Calculated properties

Task: estimate the PBEsol result for rhombohedral GaScAl2O6 (gallium scandium aluminum oxide) (R3, no. 146) (under biaxial strain of -2.25% in the (0001) plane, other dimensions fixed).
Answer: theoretical minimum direct energy gap 5.288 eV

Task: estimate the PBE result for orthorhombic HfSe8Si2Sn (Pmmm, no. 47).
Answer: theoretical density 5.450 g/cm3, mean nearest-neighbor separation 2.535 Å, unit-cell parameter a 3.780 Å, cell parameter along the b axis 8.744 Å, c 9.082 Å and average distance from the Se site to its first coordination shell 2.664 Å

Task: estimate the SevenNet-l3i5 (machine-learned potential) result for AuCu3-type ScIn3 (Pm-3m).
Answer: longitudinal sound speed in the polycrystalline material 3.321 km s⁻¹, isotropic aggregate V_S 1.397 km s⁻¹ and Debye temperature from elastic wave velocities 164.6 K

Q: What does PBEsol give for tetragonal NaMgAs (sodium magnesium arsenide) (P4/nmm, no. 129) (uniaxial strain ∥ [100]: -1%) (remark: without LO-TO splitting)?
A: The highest Γ-point phonon frequency is 313 cm-1.

Q: What does HSE06@PBE give for trigonal C3Si2Sn (P3m1, no. 156)?
A: The theoretical E_gap is 1.56 eV.

Task: estimate the MACE-MPA-0 (machine-learned potential) result for tetragonal HfO8Si2Sn (I-4m2, no. 119).
Answer: K_0 205 GPa

Task: estimate the PBE+D3(BJ) result for SrInBi (P63/mmc) (remark: doubtful: it includes the strain energy of another functional's geometry).
Answer: E_form -0.48 eV per atom

Task: estimate the GFN1-xTB (tight binding) result for rock-salt InN (remark: without LO-TO splitting).
Answer: highest Γ-point phonon frequency 256 cm-1
Measurements on InN (F-43m) find a highest zone-centre phonon of 457 cm⁻¹ (film, Raman scattering).